{"formula": "ZrTiO4", "sg": "P21/m", "case": "(010) surface, 3.8 Å film", "xc": "DFT (PBEsol)", "calculated lowest direct bandgap [eV]": 4.090, "observed": "bulk ZrTiO4 (alloy, Pbcn): band gap = 3.65 eV (diffuse reflectance at room temperature)"}
{"formula": "BaSeO3", "sg": "P21/m", "xc": "HSE06@PBE", "calculated lowest direct bandgap [eV]": 5.154}
{"formula": "rhombohedral ScGaZnO4", "sg": "R3m", "case": "(11-20)-oriented surface, film 6.5 angstroms in thickness", "xc": "DFT (PBEsol)", "calculated lowest direct bandgap [eV]": 2.762}
{"formula": "AlN", "xc": "DFT (PBEsol)", "calculated lowest direct bandgap [eV]": 4.095, "observed": "band gap = 6.0 eV (direct)"}